[PBEsol + Kubo-Greenwood] Co [P63/mmc, No. 194], nitrogen atoms inserted at random interstitial positions, 3.1 defects per 100 lattice sites, initialized ferromagnetically, no phonons, orientationally averaged (remark: not checked against measurements): ρ0↑ (↑ = spin parallel to the starting moments) = 58 μΩ cm, spin-down residual resistivity (spin antiparallel to the initial moments) = 48 μΩ cm
[scalar-relativistic r2SCAN] isolated neutral O–Rb atom pair, different orbitals for different spins, lowest state found: S² expectation value at an internuclear distance of 0.45 Å = 0.76, S² expectation value at an internuclear distance of 0.5 Å = 0.75, S² expectation value at an internuclear distance of 0.6 Å = 0.75, S² expectation value at an internuclear distance of 0.7 Å = 0.75, S² expectation value at an internuclear distance of 0.8 Å = 0.75, S² expectation value at an internuclear distance of 0.9 Å = 0.75
[DFT-LDA] perovskite-phase CaTiO3 with Zr occupying 5 of the Ti sites in 8 formula units, single stress-free SQS cell, P1 (remark: not checked against measurements): computed band gap = 2.92 eV
[HSE06 (relaxed in HSE06) + transition-state theory with r2SCAN prefactors] amorphous In-Ga-O (In:Ga = 3:1) containing one interstitial H2 molecule, mean of void-adjacent sites (remark: a learned potential made the glass; not checked against measurements): lg of the lowest-barrier H2 hop rate in s⁻¹ at 100 °C and charge 0 = 2.0, lg of the lowest-barrier H2 hop rate in s⁻¹ at 250 °C and charge 0 = 5.0, lg of the lowest-barrier H2 hop rate in s⁻¹ at 400 °C and charge 0 = 6.7
[DFT (r2SCAN)] O interstitial near the amorphous HfO2/amorphous InGaZn4O7 interface, 1.2 Å inside a-HfO2 from interface 1, coordinated by 2 O (q = +2) or by 2 Hf and 1 Zn (q = -2) (remark: one site in one model; one charge is only metastable; the glass itself may hold the carrier; the defect moves or rebonds away from this site; the same calculation in HSE06 missed its lab check): Et − Ev (+1/0), a-InGaZn4O7 = -0.31 eV
[DFT (r2SCAN)] Ni2VAl [Fm-3m] (remark: the lattice has imaginary phonons at 295 K in one or more functionals): lattice parameter a = 5.7484 angstrom [observed: a = 5.8 Å]
[DFT (PBEsol)] substitutional S on W sites at the WSi2(110)/TiN(111) interface (tetragonal WSi2, N-terminated TiN), A = 0.71 nm² per solute, coincidence lattice of 4:9 surface meshes, azimuthal rotation 0.2°, TiN strained by 1.2% and 0.4% (remark: the same calculation in r2SCAN missed its lab check; an idealized interface, with no sites tried inside the TiN; a lower, rearranged form isn't counted): Rice-Wang embrittlement energy per solute atom, signed negative for embrittlers and positive for cohesion enhancers, solute ending up on the WSi2 fracture surface = -4.08 eV
[PBEsol ΔSCF on r2SCAN+rVV10 geometries] amorphous SiO2 bearing 4.1 OH groups per square nanometer, Hf atom (in C16H41HfN4; bonded to 4 N, and to O of the surface) of reacted Hf(NEt2)4 (turned into C16H41HfN4 (with H from the slab, on O)), coverage = 0.34/nm2 (remark: its lab check passed, but had no case like this; one small patch, and a learned potential made the glass; the surface is metastable, as it has a lower form; its calibration, in a metal, may not carry over; other products may be lower; less sure for a transition metal in a compound): Hf 4f7/2 core ionization energy (relative to the vacuum level of the surface with no adsorbate, calibrated using one experimental peak) = 20.30 eV
[transition-state theory on optB88-vdW//r2SCAN+rVV10] amorphous Al2O3 surface bearing 7.2 OH groups per nm², reaction [C5HF6O2]* + Mo(CO)6 → [C5HF6O2]Mo(CO)5* + CO at a full inhibitor layer of hexafluoroacetylacetone (enol) (bound by Hhfac + OH* → C5HO2F6* + H2O; 2.7 per nm²), less one molecule per cell,, lateral cell area 1.11 nm², under 10 Pa of gas (remark: not checked against measurements; one patch of a glass that a learned potential made; the slab has a lower form; with estimated vibrations): log10(r_net / s⁻¹) per site at 150 °C, competing reactions neglected = -14.8, log10(r_net / s⁻¹) per site at 250 °C, competing reactions neglected = -12.0, log10(r_net / s⁻¹) per site at 350 °C, competing reactions neglected = -10.1
[HSE06 on r2SCAN geometries] InGaZnO4 (amorphous, low density, 5.53 g/cm³), H atom (neighbours In at 1.82 Å (which has 4 O), In at 1.95 Å (5 O); nearest O at 2.85 and 2.93 Å) at an O vacancy holding one H (charge +1; as H on metal; the missing O was bonded to 2 In and 1 Ga; nearest metals In at 2.1 Å, In at 2.2 Å, Ga at 2.9 Å, Zn at 3.8 Å and Zn at 4.1 Å) (remark: such values missed their lab check, which had only other elements; a learned potential made the glass): ²H NMR quadrupolar coupling parameter C_Q = 0.068 MHz, quadrupole asymmetry parameter η = 0.17
[PBEsol ΔSCF on r2SCAN+rVV10 geometries] bare TiSi2 (001) substrate (C54 phase), C atom (bonded to 3 H and N; one of 4 alike) of intact adsorbed SiMe2(NMe2)2, coverage = 0.64/nm2 (remark: not checked against measurements; the thin slab distorts; the surface is metastable, as it has a lower form): C 1s core-electron binding energy shift (ΔCEBE) from C attached to 3 H and one N in an isolated SiMe2(NMe2)2 molecule after adding the work function of the surface without adsorbate = -0.97 eV
[HSE06 + Boltzmann transport with a constant mean free path] Sc4BCl6 [Pbam, No. 55], r²SCAN geometry, c < a < b setting (remark: the same calculation in r2SCAN missed its lab check; so anisotropic that a polycrystal's value can lie far from the mean): ordinary Hall coefficient R0 at 295 K in a weak field parallel to a (negative for electron-like carriers) = -24.4 ×10⁻¹⁰ m³/C, weak-field ordinary Hall coefficient at 295 K with the magnetic field along the b axis = -24.5 ×10⁻¹⁰ m³/C, initial slope dρ_H/dB of the ordinary Hall resistivity at 295 K for B ∥ c (negative if electron-like) = -317 ×10⁻¹⁰ m³/C, ordinary Hall effect (OHE) coefficient averaged over orientations at 295 K (weak field, negative for electrons) = -122 ×10⁻¹⁰ m³/C
[ωB97M-V//ωB97X-D3(BJ)] gaseous BMe(NSi2H6), name: (disilylamido)(methyl)boron (remark: not checked against measurements): AIE = 5.31 eV
[r2SCAN+rVV10] t-Hf0.5Zr0.5O2 (101) slab in vacuum (P42/nmc, 5 cation layers), indexing cell: 3.6 × 3.6 × 5.2 Å, cation order: alternating Hf/Zr planes, biaxial strain: +1.5%, adsorbates: none (remark: not checked against measurements; it may have no barrier to the lower form; only metastable): d_1,2 (cation layers numbered from the P+ surface) = 2.863 angstrom, d_2,3 (cation layers numbered from the P+ surface) = 2.889 angstrom, d_3,4 (cation layers numbered from the P+ surface) = 2.894 angstrom, d_4,5 (cation layers numbered from the P+ surface) = 2.864 angstrom
[harmonic transition-state theory on r2SCAN+rVV10//rev-vdW-DF2] Cl-transfer step from adsorbed BHCl2 to the Rh(111) surface, BHCl2* → BHCl* + Cl* (remark: the same calculation in rev-vdW-DF2 missed its lab check on barriers; the slab's lower magnetic state isn't used; further bonds break past the saddle): base-10 logarithm of the forward reaction rate constant in s⁻¹ at 200 °C = 11.9, base-10 logarithm of the forward reaction rate constant in s⁻¹ at 300 °C = 12.0, base-10 logarithm of the forward reaction rate constant in s⁻¹ at 400 °C = 12.2, common logarithm of the rate constant of the back reaction in s⁻¹ per site, at 300 °C and unit coverages = 9.8, base-10 logarithm of the reactive sticking coefficient at 300 °C = 0.0
[B2GP-PLYP-D3(BJ)//ωB97X-D3(BJ)] the gas-phase dissociative ionization e⁻ + AlEt3 → AlEt2 + C2H5⁺ + 2 e⁻ (remark: not checked against measurements): 0 K thermochemical limit for the reaction = 11.28 eV